Crystal  Space group  System  Theory  Remark  Result  measured
Cr3Ir2Au2  I4/mmm  (001) surface  RPBE  on (001), next to Au  dissociative adsorption barrier of gas-phase H2 (RPBE) 1.16 eV; H2 dissociation TS energy (RPBE) 1.16 eV; final-state energy EFS for H2 dissociation (adjacent fragments, RPBE) 0.74 eV  -
Zr36OsAu17C18  P-6m2  -  DFT (r2SCAN)  -  modulus of elasticity in shear 53 GPa; elastic modulus 144 GPa  -
triclinic C6H8O2N2S  P-1, triclinic  -  r²SCAN+rVV10  -  cell volume per atom 9.5 A^3/atom  volume = 10.24 Å³/atom (295 K, diffraction)
monoclinic InNHCl  Pm, monoclinic  -  HSE06+D3  -  heat of formation -0.58 eV/atom  -
trigonal ordered WTe0.5S1.5(0001)  P3m1, trigonal  -  DFT (r2SCAN)  -  surface energy γ 0.05 J/m²  -
monoclinic SrSc7In8Te16 (strontium scandium indium telluride)  C2/m, monoclinic  -  DFT (r2SCAN)  -  modulus of elasticity in shear 23 GPa; elastic modulus 56 GPa  -
monoclinic Tl3HgCdTa3O14  C2/c, monoclinic  -  DD-RSH-CAM with spin-orbit coupling  -  computed bandgap 2.35 eV  -
trigonal YNi3 intermetallic  P3m1, trigonal  -  DFT (r2SCAN)  -  heat of formation -0.31 eV/atom  -